First-principles data

Au17Ca2(0001) (space group R-3m) / DFT-r2SCAN / surface formation energy 0.9 J m⁻²
potassium hexaiodotellurate (space group P2_1/c) / DFT-HSE06 / theoretical bandgap 2.2 eV [measured: optical gap = 1.38 eV (optical)]
AsErOZn (space group P4/nmm) / DFT-r2SCAN / shear modulus 40 GPa / E 104 GPa
MgZn4Zr3(001) (space group I4/mmm) / DFT-r2SCAN / surface formation energy 1.6 J m⁻²
manganese aluminum germanide(010) (space group Fdd2) / DFT-r2SCAN / work function 4.1 eV
Y2Ru3Ge5 (space group Ibam) / r2SCAN+rVV10 / incompressibility 153 GPa
LiNbO3-type magnesium metastannate / DFT-HSE06 / enthalpy of formation -2.1 eV/atom
BRbS2 (space group R-3c) / DFT-r2SCAN / incompressibility 16 GPa
A15 Ti3Hg (space group Pm-3n) / DFT-r2SCAN / net magnetic moment μ 0.0 Bohr magnetons per atom
LiInAs2O7 (space group C2) / G0W0 with spin-orbit coupling / theoretical bandgap 5.8 eV
F8K2Ni3 (space group C2/m) / DFT-r2SCAN / shear modulus 18 GPa / E 48 GPa
zinc-blende CdSe (space group F-43m) / DFT-r2SCAN / incompressibility 52 GPa [measured: CdSe (wurtzite, P63mc): bulk modulus = 53 GPa]
C2Hf3Pb (space group P6_3/mmc) / DFT-r2SCAN / enthalpy of formation -0.9 eV/atom
TeF4 (space group P212121) / r2SCAN+rVV10 / crystal density 4.78 g/cm^3 / formation energy ΔE_cp relative to the most competing phases -196 meV atom⁻¹ / cohesive energy (E_coh) 3.48 eV/atom [measured: density = 4.21 g/cm³]
Ba2N2Zn (space group I4/mmm) / HSE06, on r2SCAN's cells / dE_g/dP (HSE06) -38.1 meV per GPa / derivative of the HSE06 energy gap with respect to the logarithm of the volume 2.18 eV
C1b CoMnSb / DFT-r2SCAN / shear modulus 61 GPa / E 153 GPa